Computed values

Within MACE-MPA-0 (machine-learned potential), NaLiTaNbO<sub>6</sub> (C2) is found to have a V/N of 13.5 Å³ per atom. MoPt2-type VPt<sub>2</sub> was studied in DFT-PBEsol, where its V/N equals 14.1 Å³ per atom. As measured, it has a volume of 14.39 Å³/atom (diffraction). Sr2ZrMnO6 (P4/mmm) was studied in PET-OMat-S (machine-learned potential), where its V/N equals 13.3 Å³ per atom. NaSr<sub>3</sub>BiO<sub>6</sub> (R-3c) was studied in DFT-PBE, where its V/N equals 15.8 Å³ per atom.